Simulation summary

| compound | space group | lab value | theory | result |
|---|---|---|---|---|
| LiZnN | F-43m | - | vdW-DF-C09 | Poisson's ratio (Hill) 0.209; vL (polycrystal) 8.010 km s⁻¹; shear sound speed (polycrystalline) 4.858 km s⁻¹; Debye temperature derived from elastic moduli 750.6 K |
| Bi3GaBr3 | Pm-3m | - | PBE | Poisson's ratio (Hill) 0.389 |
| beta-Mg2Si | - | Poisson's ratio = 0.18, Debye temperature = 450 K | r²SCAN+D3(BJ) | Poisson's ratio (Hill) 0.162; vL (polycrystal) 8.056 km s⁻¹; shear sound speed (polycrystalline) 5.116 km s⁻¹; Debye temperature derived from elastic moduli 609.8 K |
| cubic perovskite CsCdCl3 | - | - | PBE | Poisson's ratio (Hill) 0.297; vL (polycrystal) 3.555 km s⁻¹; shear sound speed (polycrystalline) 1.909 km s⁻¹; Debye temperature derived from elastic moduli 204.2 K |
| Cs2HgSe | Fm-3m | - | PBE+D3(BJ) | Poisson's ratio (Hill) 0.274; vL (polycrystal) 2.100 km s⁻¹; shear sound speed (polycrystalline) 1.172 km s⁻¹; Debye temperature derived from elastic moduli 114.5 K |
| zinc-blende TiC | F-43m | TiC (Fm-3m): longitudinal speed of sound = 10.09 km/s (ceramic, 96% dense, pulse-echo ultrasonic), transverse speed of sound = 6.1 km/s (ceramic, 96% dense, pulse-echo ultrasonic), Debye temperature = 935 K (300 K); TiC (phase not stated): Poisson's ratio = 0.19 (near-stoichiometric) | PBE | Poisson's ratio (Hill) 0.392; vL (polycrystal) 7.597 km s⁻¹; shear sound speed (polycrystalline) 3.207 km s⁻¹; Debye temperature derived from elastic moduli 456.6 K |
| zinc-blende InP | F-43m | Poisson's ratio = 0.36, Knoop hardness = 4.51 GPa, longitudinal speed of sound = 5.13 km/s, transverse speed of sound = 3.1 km/s (zincblende, 300 K), Debye temperature = 321 K (zincblende, 0 K) | PBE | Poisson's ratio (Hill) 0.276; hardness (Vickers, empirical estimate) 4.717 GPa; vL (polycrystal) 4.702 km s⁻¹; shear sound speed (polycrystalline) 2.614 km s⁻¹; Debye temperature derived from elastic moduli 290.8 K |
| cubic perovskite SrTiO3 | - | Poisson's ratio = 0.237, longitudinal speed of sound = 8.029 km/s (perovskite, cubic, 298 K, Hill average of single-crystal constants, ultrasonic pulse), transverse speed of sound = 4.778 km/s (perovskite, cubic, 298 K, Hill average of single-crystal constants, ultrasonic pulse), Debye temperature = 490 K | PBE | Poisson's ratio (Hill) 0.236; vL (polycrystal) 7.948 km s⁻¹; shear sound speed (polycrystalline) 4.674 km s⁻¹; Debye temperature derived from elastic moduli 669.1 K |
| alpha-Sn | Fd-3m | Debye temperature = 210 K (gray, calorimetric, low-temperature limit); Sn (I41/amd): Poisson's ratio = 0.36, transverse speed of sound = 1.67 km/s (293 K, isotropic solid); Sn (bct, I41/amd): Vickers hardness = 5 kgf/mm², or 0.049 GPa (annealed); Sn (phase not stated): longitudinal speed of sound = 3.32 km/s (plate (bulk) velocity) | PBEsol | Poisson's ratio (Hill) 0.279; hardness (Vickers, empirical estimate) 3.282 GPa; vL (polycrystal) 3.550 km s⁻¹; shear sound speed (polycrystalline) 1.967 km s⁻¹; Debye temperature derived from elastic moduli 199.3 K |
| SnZrO3 | Pm-3m | - | PBEsol | Poisson's ratio (Hill) 0.301; vL (polycrystal) 6.695 km s⁻¹; shear sound speed (polycrystalline) 3.570 km s⁻¹; Debye temperature derived from elastic moduli 492.7 K |
| 3C-GaP | - | Poisson's ratio = 0.31 (single crystal), Vickers hardness = 940 kgf/mm² (sphalerite, 50 g load, square pyramid), longitudinal speed of sound = 6.32 km/s (298 K), transverse speed of sound = 3.75 km/s, Debye temperature = 460 K (zincblende, 0 K) | PBE | Poisson's ratio (Hill) 0.227; hardness (Vickers, empirical estimate) 7.730 GPa; vL (polycrystal) 6.008 km s⁻¹; shear sound speed (polycrystalline) 3.572 km s⁻¹; Debye temperature derived from elastic moduli 427.9 K |
| ZrO2 | Fm-3m | Poisson's ratio = 0.31 (cubic, 298 K); ZrO2 (phase not stated): longitudinal speed of sound = 7020 m/s (ceramic, sample density 5.70 g/cm3), transverse speed of sound = 3660 m/s (ceramic, sample density 5.70 g/cm3) | vdW-DF-cx+U | Poisson's ratio (Hill) 0.311; vL (polycrystal) 7.969 km s⁻¹; shear sound speed (polycrystalline) 4.174 km s⁻¹; Debye temperature derived from elastic moduli 626.6 K |
| rocksalt BaO | Fm-3m | Poisson's ratio = 0.297 (isotropic average of measured elastic constants), longitudinal speed of sound = 4.528 km/s (rock salt, 296 K, adiabatic, Hill average of single-crystal constants, ultrasonic pulse), transverse speed of sound = 2.436 km/s (rock salt, single crystal, 298 K, Hill average from single-crystal constants, ultrasonic pulse), Debye temperature = 297 K (rock salt, 296 K, from elastic constants, Hill average of single-crystal constants) | r2SCAN | Poisson's ratio (Hill) 0.279; vL (polycrystal) 4.645 km s⁻¹; shear sound speed (polycrystalline) 2.571 km s⁻¹; Debye temperature derived from elastic moduli 306.2 K |
| K2PtCl6-type Rb2ZrCl6 | - | - | PBEsol | Poisson's ratio (Hill) 0.276; vL (polycrystal) 2.680 km s⁻¹; shear sound speed (polycrystalline) 1.491 km s⁻¹; Debye temperature derived from elastic moduli 161.5 K |
| La3Sn | Pm-3m | - | PBE+D3(BJ) | Poisson's ratio (Hill) 0.259; vL (polycrystal) 3.387 km s⁻¹; shear sound speed (polycrystalline) 1.931 km s⁻¹; Debye temperature derived from elastic moduli 204.4 K |
| Hf3Ge | Pm-3n | - | PBE | Poisson's ratio (Hill) 0.327; vL (polycrystal) 3.704 km s⁻¹; shear sound speed (polycrystalline) 1.879 km s⁻¹; Debye temperature derived from elastic moduli 230.3 K |
| rock-salt InN | Fm-3m | InN (P63mc): Debye temperature = 660 K (calorimetric, fit over narrow temperature range, heat capacity Debye fit) | PBE | Poisson's ratio (Hill) 0.255; vL (polycrystal) 5.885 km s⁻¹; shear sound speed (polycrystalline) 3.375 km s⁻¹; Debye temperature derived from elastic moduli 474.2 K |
| Ru3RhN | Pm-3m | - | PBE | Poisson's ratio (Hill) 0.290; vL (polycrystal) 6.524 km s⁻¹; shear sound speed (polycrystalline) 3.545 km s⁻¹; Debye temperature derived from elastic moduli 503.3 K |
| pyrite-type PdSe2 | - | - | LDA | Poisson's ratio (Hill) 0.376; vL (polycrystal) 4.373 km s⁻¹; shear sound speed (polycrystalline) 1.949 km s⁻¹; Debye temperature derived from elastic moduli 244.6 K |
| Ca3TaO4 | Pm-3m | - | PET-OMat-S (machine-learned potential) | Poisson's ratio (Hill) 0.276; vL (polycrystal) 5.946 km s⁻¹; shear sound speed (polycrystalline) 3.310 km s⁻¹; Debye temperature derived from elastic moduli 467.1 K |
| cubic PbTiO3 | - | PbTiO3 (phase not stated): Poisson's ratio = 0.2 (approximate, ceramic with PbTiO3 main phase); PbTiO3 (P4mm): Debye temperature = 337 K (polycrystal, calorimetric, specific heat) | PBEsol | Poisson's ratio (Hill) 0.277; vL (polycrystal) 6.335 km s⁻¹; shear sound speed (polycrystalline) 3.521 km s⁻¹; Debye temperature derived from elastic moduli 508.0 K |
| zincblende BP | F-43m | Poisson's ratio = 0.19, Vickers hardness = 33 GPa (indentation), Debye temperature = 985 K | rev-vdW-DF2 | Poisson's ratio (Hill) 0.125; hardness (Vickers, empirical estimate) 24.58 GPa; vL (polycrystal) 11.29 km s⁻¹; shear sound speed (polycrystalline) 7.394 km s⁻¹; Debye temperature derived from elastic moduli 1064 K |
| TiTaRu2 | Fm-3m | - | r2SCAN | Poisson's ratio (Hill) 0.345; vL (polycrystal) 5.562 km s⁻¹; shear sound speed (polycrystalline) 2.703 km s⁻¹; Debye temperature derived from elastic moduli 365.7 K |
| antifluorite Mg2Ge | Fm-3m | Debye temperature = 363 K | PBE | Poisson's ratio (Hill) 0.173; vL (polycrystal) 5.907 km s⁻¹; shear sound speed (polycrystalline) 3.715 km s⁻¹; Debye temperature derived from elastic moduli 433.9 K |
| diamond cubic Si | Fd-3m | Poisson's ratio = 0.22 (polycrystal, polysilicon), microindentation hardness = 1150 kgf/mm², longitudinal speed of sound = 8.95 km/s (298 K, isotropic average from elastic moduli), transverse speed of sound = 5845 m/s, or 5.845 km/s (diamond, 298 K), Debye temperature = 625 K (diamond, mean value) | SCAN | Poisson's ratio (Hill) 0.209; hardness (Vickers, empirical estimate) 10.55 GPa; vL (polycrystal) 9.017 km s⁻¹; shear sound speed (polycrystalline) 5.469 km s⁻¹; Debye temperature derived from elastic moduli 663.4 K |
| Y3InP4 | Pm-3m | - | r2SCAN | Poisson's ratio (Hill) 0.244; vL (polycrystal) 5.858 km s⁻¹; shear sound speed (polycrystalline) 3.409 km s⁻¹; Debye temperature derived from elastic moduli 397.5 K |
| LiAgTe | F-43m | - | PBEsol | Poisson's ratio (Hill) 0.344; vL (polycrystal) 3.371 km s⁻¹; shear sound speed (polycrystalline) 1.642 km s⁻¹; Debye temperature derived from elastic moduli 193.4 K |
| Mn3RhN | Pm-3m | - | PBE | Poisson's ratio (Hill) 0.261; vL (polycrystal) 7.611 km s⁻¹; shear sound speed (polycrystalline) 4.326 km s⁻¹; Debye temperature derived from elastic moduli 652.9 K |
| B1 HfN | - | Poisson's ratio = 0.25 (cubic), Debye temperature = 421 K (calorimetric) | PBE | Poisson's ratio (Hill) 0.257; vL (polycrystal) 5.897 km s⁻¹; shear sound speed (polycrystalline) 3.374 km s⁻¹; Debye temperature derived from elastic moduli 491.3 K |
| TcO3 | Pm-3m | - | r²SCAN+SOC | Poisson's ratio (Hill) 0.273; vL (polycrystal) 9.314 km s⁻¹; shear sound speed (polycrystalline) 5.202 km s⁻¹; Debye temperature derived from elastic moduli 733.3 K |
| L12 Pt3In | Pm-3m | Debye temperature = 272 K (Cu3Au type, calorimetric, extrapolated to 0 K) | r2SCAN | Poisson's ratio (Hill) 0.354; vL (polycrystal) 4.201 km s⁻¹; shear sound speed (polycrystalline) 1.996 km s⁻¹; Debye temperature derived from elastic moduli 264.1 K |
| CuAl2O4 | Fd-3m | - | PBE | Poisson's ratio (Hill) 0.394; vL (polycrystal) 7.370 km s⁻¹; shear sound speed (polycrystalline) 3.087 km s⁻¹; Debye temperature derived from elastic moduli 486.9 K |